According to DFT (r2SCAN), MnNbN (P4/nmm, #129) has an atomic volume of 11.7 Å^3/atom. According to r²SCAN+rVV10, Al(OH)F2 (I4_1/amd, #141) has an atomic volume of 11.7 Å^3/atom. According to DFT (r2SCAN), BaHfF6 (R-3, #148) has an atomic volume of 14.8 Å^3/atom. According to DFT (PBE), CsLaTe2 (R-3m, #166) has an atomic volume of 44.1 Å^3/atom. According to DFT (r2SCAN), Na2AuAs (F-43m, #216) has an atomic volume of 19.0 Å^3/atom. Experimentally, LiAuS (Fddd) has a volume of 18.69 Å³/atom (153 K, diffraction). According to r²SCAN+rVV10, LiAuS (Fddd, #70) has an atomic volume of 18.6 Å^3/atom. According to r²SCAN+U+rVV10, K3CoO3I (P6_3/m, #176) has an atomic volume of 22.7 Å^3/atom. At the DFT (r2SCAN) level, V2IrB2 (Pnnm) shows an atomic volume of 10.1 Å^3/atom. As measured, Rb2AgTaS4 (Fddd) has a volume of 29.64 Å³/atom (diffraction). At the r²SCANh level, Rb2AgTaS4 (Fddd) shows an atomic volume of 30.3 Å^3/atom. Measurements on LiGaSi2O6 (P21/c) find a volume of 10.08 Å³/atom (273 K, diffraction). According to DFT (r2SCAN), LiGaSi2O6 (Ibam, #72) has an atomic volume of 13.2 Å^3/atom. According to r²SCANh, CsFeF4 (P4/mmm, #123) has an atomic volume of 16.8 Å^3/atom. At the DFT (r2SCAN) level, Mg2NBr (R-3m, #166) shows an atomic volume of 15.2 Å^3/atom. In the lab, Ca2CuO2Cl2 (I4/mmm) shows a volume of 15.99 Å³/atom (diffraction). At the DFT (r2SCAN) level, Ca2CuO2Cl2 (I4/mmm, #139) shows an atomic volume of 16.1 Å^3/atom. At the DFT (r2SCAN) level, BeCO3 (Pma2, #28) shows an atomic volume of 10.2 Å^3/atom. At the DFT (PBE) level, Mg5Be2B12 (R-3m, #166) shows an atomic volume of 9.1 Å^3/atom. At the r²SCAN+U+rVV10 level, Tl3CrBrCl4 (I4/mcm, #140) shows an atomic volume of 28.4 Å^3/atom. According to r²SCAN+rVV10, Cs2AuTaS4 (C2, #5) has an atomic volume of 31.0 Å^3/atom. According to DFT (r2SCAN), NbNi3Zn2As3 (Imm2, #44) has an atomic volume of 15.1 Å^3/atom. According to r²SCAN+U+rVV10, MnSnBr4 (P2_12_12, #18) has an atomic volume of 30.4 Å^3/atom. According to r²SCAN+rVV10, LuBiSe3 (P2_1/m, #11) has an atomic volume of 28.5 Å^3/atom. At the DFT (r2SCAN) level, Hf2VCo (Fm-3m, #225) shows an atomic volume of 17.2 Å^3/atom. At the HSEsol level, Ba2H3I (P-3m1, #164) shows an atomic volume of 22.7 Å^3/atom. Experiment gives Cs3TlF6 (I4/mmm) a volume of 22.22 Å³/atom (diffraction). According to DFT (r2SCAN), Cs3TlF6 (Fm-3m, #225) has an atomic volume of 24.1 Å^3/atom. According to DFT (r2SCAN), LiFeS2 (R3, #146) has an atomic volume of 24.1 Å^3/atom.